Calculated properties

## intermetallic Ir2Rh4Al3Ga3 (space group Pmmm), +2.4% [100] uniaxial strain, lateral dimensions fixed
PBEsol results
E_strain: 6.650 meV atom⁻¹
uniaxial stress (tension positive): 6.117 GPa

## CrTa4NbSi6 (chromium tantalum niobium silicide) (space group P2/m)
r2SCAN+rVV10 results
DOS near EF (about ±0.4 eV): 0.511 states/eV per atom
spin polarization near the Fermi level: 1.49 %
maximum spin magnetic moment on a single atom: 2.842 μB

## Al4GaN2As3 (space group I-4m2)
HSE06 results
wavenumber of the lowest-lying optical phonon at the Brillouin zone centre (negative if imaginary): 69.66 cm-1

## brookite titanium dioxide
SevenNet-l3i5+D3(BJ) (machine-learned potential) results
average volume per atom: 10.8 A^3/atom
expt.: volume 10.72 Å³/atom (diffraction)

## ordered HfS1.5Se0.5, 2D form
GW (G0W0@PBEsol) results
calculated minimum direct energy gap: 2.270 eV

## intermetallic Ag12CuIn3 (space group P4/mmm)
LDA results
DOS near EF (about ±0.4 eV): 0.303 states/eV per atom

## intermetallic Co9AgCu2 (space group P-1)
mBEEF results
DOS near EF (about ±0.4 eV): 0.685 states/eV per atom
spin polarization near the Fermi level: -60.92 %
maximum spin magnetic moment on a single atom: 1.881 μB

## BaAu2BiSb (space group P21/m)
N12 results
remark: doubtful: it includes the strain energy of another functional's geometry
E_f: -0.53 eV/atom

## LiTmS2 (lithium thulium sulfide) (space group R-3m)
PET-OMat-S (machine-learned potential) results
wavenumber of the lowest-lying optical phonon at the Brillouin zone centre (negative if imaginary): 132.7 cm-1

## intermetallic ZrPd2Ga (space group Fm-3m)
PBEsol+SOC results
calculated band gap Eg: 0.00 eV

## intermetallic Cr4MgGa (space group P4/nmm), fixed Cr4AlGa cell
r2SCAN results
remark: doubtful: the cells may be in different spin or electronic states, so their differences needn't come from the stated change
stiffness matrix element C33: 264.4 GPa
stiffness matrix element C44: 127.5 GPa

## intermetallic Sc2MnGa (space group P4/mmm)
PBEsol+DMFT results
largest long-lived d-shell local moment in the paramagnetic state: 3.074 μB
highest instantaneous on-site magnetic moment of the d electrons: 3.340 μB